Calculated properties

* scandium orthotantalate (ScTaO4) [Pnc2], +1.6% [001] uniaxial strain: PBEsol V/N 12 Å³ per atom
* TlSe-type InGaSe2 [I4/mcm]: PET-OMAD-S (machine-learned potential) V/N 25 Å³ per atom
* CuZr [Cm], (100) in-plane biaxial strain of -1.2%: PBEsol V/N 17 Å³ per atom
* cubic thallium monoiodide [Pm-3m]: rSCAN V/N 38 Å³ per atom; vs expt.: volume = 36.99 Å³/atom (diffraction)
* Ga2AlPAs2 [I-4m2]: PBE+D4 V/N 22 Å³ per atom
* Li2FeO3 [C2/m]: PBEsol V/N 8 Å³ per atom
* CaAgAs [P-62m]: PET-OMAD-S (machine-learned potential) V/N 21 Å³ per atom; vs expt.: volume = 21.32 Å³/atom (diffraction)
* IrPd3GeSi3 [Pm]: PBEsol V/N 15 Å³ per atom
* Pb2SnI6 [P-3m1]: rVV10 V/N 42 Å³ per atom
* Ge2Bi2Te5 [Cm], (001) in-plane biaxial strain of +1.6%: LDA V/N 32 Å³ per atom
* TiPbCSn [P3m1], at 2 GPa: MACE-MPA-0 (machine-learned potential) V/N 21 Å³ per atom
* MoSi2-type Au2Al: PBEsol V/N 16 Å³ per atom
* L12 FeNi3 [Pm-3m], +0.5% [001] uniaxial strain: PBEsol V/N 11 Å³ per atom; vs expt.: unstrained FeNi3 (Pm-3m): volume = 11.14 Å³/atom (diffraction)
* BAl3AsSb3 [R3m]: SevenNet-l3i5 (machine-learned potential) V/N 26 Å³ per atom
* InAuAl2P4 [Pmm2], -1.6% [010] uniaxial strain: GFN1-xTB (tight binding) V/N 22 Å³ per atom
* FePt2Ni4 [R-3m], (0001) in-plane biaxial strain of -1.6%: PET-OMat-S (machine-learned potential) V/N 12 Å³ per atom
* AlCu [R-3m]: PBEsol V/N 13 Å³ per atom; vs expt.: AlCu (C2/m): volume = 14.03 Å³/atom (diffraction)
* titanium(IV) carbide (TiC) [P3m1]: PBE V/N 14 Å³ per atom; vs expt.: TiC (Fm-3m): volume = 10.13 Å³/atom (diffraction)
* Pt2AuAg [P2/m], -0.75% biaxial strain in the (001) plane: PBE V/N 16 Å³ per atom
* ZnSnO2 [P4/nmm], at 8 GPa: LDA V/N 15 Å³ per atom
* SrPbHfTiO6 [I-4], (100) in-plane biaxial strain of -1%: MACE-MPA-0 (machine-learned potential) V/N 13 Å³ per atom
* Co3NiSiSn [P3m1]: PBEsol V/N 12 Å³ per atom
* TiMoAlC [P-6m2], at 8 GPa: PBEsol V/N 13 Å³ per atom
* face-centered cubic elemental tantalum: rev-vdW-DF2 V/N 18 Å³ per atom; vs expt.: Ta (P-421m): volume = 18.41 Å³/atom (diffraction)
* SiGe [Imm2]: PBEsol V/N 21 Å³ per atom
* Zn3MoN4 [Pm]: r²SCAN V/N 12 Å³ per atom; vs expt.: Zn3MoN4 (Pmn21): volume = 12.33 Å³/atom (295 K, diffraction)
* lutetium orthotantalate (LuTaO4) [I-4m2]: PBE V/N 14 Å³ per atom; vs expt.: LuTaO4 (P2/c): volume = 11.92 Å³/atom (diffraction)
* BiAlO3 [R3m], (0001) in-plane biaxial strain of -3%: PET-MAD-S 1.6 (machine-learned potential) V/N 11 Å³ per atom
* BaMn4O6 [P-4m2]: PBE+U V/N 12 Å³ per atom
* H3Cu2O3I [R-3m]: SevenNet-l3i5 (machine-learned potential) V/N 12 Å³ per atom
* KAu3S2 [C2/m]: PET-MAD-S 1.6+D3(BJ) (machine-learned potential) (remark: doubtful: it relaxed to a cell whose proportions differ from the given one's by over 8%) V/N 24 Å³ per atom
* ZrWN2 [P-6m2]: PBE V/N 11 Å³ per atom